Calculated properties

At the r2SCAN meta-GGA level, Na2PdF4 in P21/c shows an electronic contribution to the dielectric constant from r2SCAN of 2.35. According to r2SCAN meta-GGA, MgSO4 in R-3c has an electronic contribution to the dielectric constant from r2SCAN of 2.38. At the r2SCAN meta-GGA level, SrBNCl2 in P3m1 shows an electronic contribution to the dielectric constant from r2SCAN of 2.83. At the r2SCAN meta-GGA level, CdCaLi4O4 in P2/m shows an electronic contribution to the dielectric constant from r2SCAN of 3.45. At the r2SCAN meta-GGA level, ScZn2O2N in P-3m1 shows an electronic contribution to the dielectric constant from r2SCAN of 5.50. According to r2SCAN meta-GGA, AlBe2LiSe4 in Pc has an electronic contribution to the dielectric constant from r2SCAN of 5.15. At the r2SCAN meta-GGA level, Sc2O2S in P63/mmc shows an electronic contribution to the dielectric constant from r2SCAN of 5.81. According to r2SCAN meta-GGA, Zr(HPO3)2 in P-3m1 has an electronic contribution to the dielectric constant from r2SCAN of 3.03. At the r2SCAN meta-GGA level, LiTiO5P in Pna21 shows an electronic contribution to the dielectric constant from r2SCAN of 3.26. According to r2SCAN meta-GGA, Na2HfBr6 in R-3 has an electronic contribution to the dielectric constant from r2SCAN of 3.27. According to r2SCAN meta-GGA, CdI in P-3m1 has an electronic contribution to the dielectric constant from r2SCAN of 5.02. According to r2SCAN meta-GGA, CuY2CsO4 in P-6m2 has an electronic contribution to the dielectric constant from r2SCAN of 4.21. According to r2SCAN meta-GGA, WLi2O4 in Fd-3m has an electronic contribution to the dielectric constant from r2SCAN of 3.19. According to r2SCAN meta-GGA, Cs3As2Cl9 in R3m has an electronic contribution to the dielectric constant from r2SCAN of 3.38. According to r2SCAN meta-GGA, Al2CdTe4 in I-42m has an electronic contribution to the dielectric constant from r2SCAN of 7.46. At the r2SCAN meta-GGA level, CdMgK4O4 in I222 shows an electronic contribution to the dielectric constant from r2SCAN of 3.03. At the r2SCAN meta-GGA level, orthorhombic AlYO3 shows an electronic contribution to the dielectric constant from r2SCAN of 3.84. Measurements on AlYO3 (Pnma) find an electronic permittivity of 3.625 (orthorhombic distorted perovskite (Pbnm), single crystal, along b, 300 K, spectroscopic ellipsometry). At the r2SCAN meta-GGA level, LiSiBO4 in R3 shows an electronic contribution to the dielectric constant from r2SCAN of 2.64. At the r2SCAN meta-GGA level, Mg2AlO5B in P2/m shows an electronic contribution to the dielectric constant from r2SCAN of 2.90. According to r2SCAN meta-GGA, RbAlMo2O8 in C2/m has an electronic contribution to the dielectric constant from r2SCAN of 2.82. According to r2SCAN meta-GGA, LiAuO2 in C2/m has an electronic contribution to the dielectric constant from r2SCAN of 5.49. According to r2SCAN meta-GGA, ZnLi2O2 in P-4m2 has an electronic contribution to the dielectric constant from r2SCAN of 3.32. According to r2SCAN meta-GGA, Mo3N2S6 in Amm2 has an electronic contribution to the dielectric constant from r2SCAN of 7.35. According to r2SCAN meta-GGA, AlHgF5 in C2/c has an electronic contribution to the dielectric constant from r2SCAN of 2.37.